Hf2ZrSe2Te4 [P3m1], -1.6% uniaxial strain along [11-20]
functional: rVV10
remark: without LO-TO splitting
top optical phonon: 226 cm⁻¹

chalcopyrite ZnGeAs2, at 2 GPa
functional: mBJ
calculated band gap: 1.3 eV
measured: ZnGeAs2 (I-42d) at ambient pressure: band gap 1.15 eV

Mn3Pt [Pm-3m], +3% biaxial strain in the (110) plane
functional: hybrid DFT (HSE06)
density of states within about 0.2 eV of the Fermi level: 0.384 states/eV per atom
spin polarisation near the Fermi level: -37.10 %
largest spin moment on one atom: 3.928 μB
measured: Mn3Pt (Pm-3m): ordered moment 3 μB (for Mn, give or take 0.3, at 77 K, by neutron diffraction, on a powder)

CdSnPAs [I212121]
functional: r2SCAN+D3(BJ)-ATM
mean electron mass: 0.04 electron masses

PtPdAl2 [Fm-3m]
functional: PET-OMAD-S (machine-learned potential)
shear modulus (Hill average): 45.29 GPa
Young's modulus (Hill average): 124.8 GPa
elastic constant C11: 193.1 GPa
elastic constant C12: 158.2 GPa
elastic constant C44: 83.93 GPa
Poisson's ratio (Hill average): 0.378

MgNi3Ag2 [P-3m1]
functional: SCAN
density of states within about 0.2 eV of the Fermi level: 0.597 states/eV per atom

BeZnTe2 [P-4m2]
functional: SevenNet-0+D3(BJ) (machine-learned potential)
volume: 25 Å³ per atom

pyrite-type GeN2, +1.5% biaxial strain in the (001) plane
functional: r2SCAN+D3(BJ)
static permittivity: 15

Mg2Cu3In [Cmmm]
functional: DFT (PBEsol)
energy of formation: -0.1 eV per atom

AcZn2PN4 [I-42m], +2.25% biaxial strain in the (100) plane
functional: HSE06+BSE
refractive index at 589 nm with excitons: 2.575

VSe [P-6m2], on the lattice of TiSe
functional: DFT (LDA)
density of states within about 0.2 eV of the Fermi level: 0.979 states/eV per atom
mean Fermi velocity: 2.810 10⁵ m/s

TaPd2Ni [P4/mmm]
functional: DFT (PBEsol)
volume: 14 Å³ per atom

Na4PdPtSe4 [Cm]
functional: GAM
mean electron mass: 0.66 electron masses

La2PbTiO6 [R-3]
functional: MS0
remark: doubtful
mean electron mass: 2.74 electron masses

ordered AlP0.75As0.25 [P-4m2], +1.6% uniaxial strain along [100]
functional: PET-OMat-S (machine-learned potential)
volume: 22 Å³ per atom

ZnAt2 [P42/nmc]
functional: RS-DDH
calculated smallest direct gap: 2.653 eV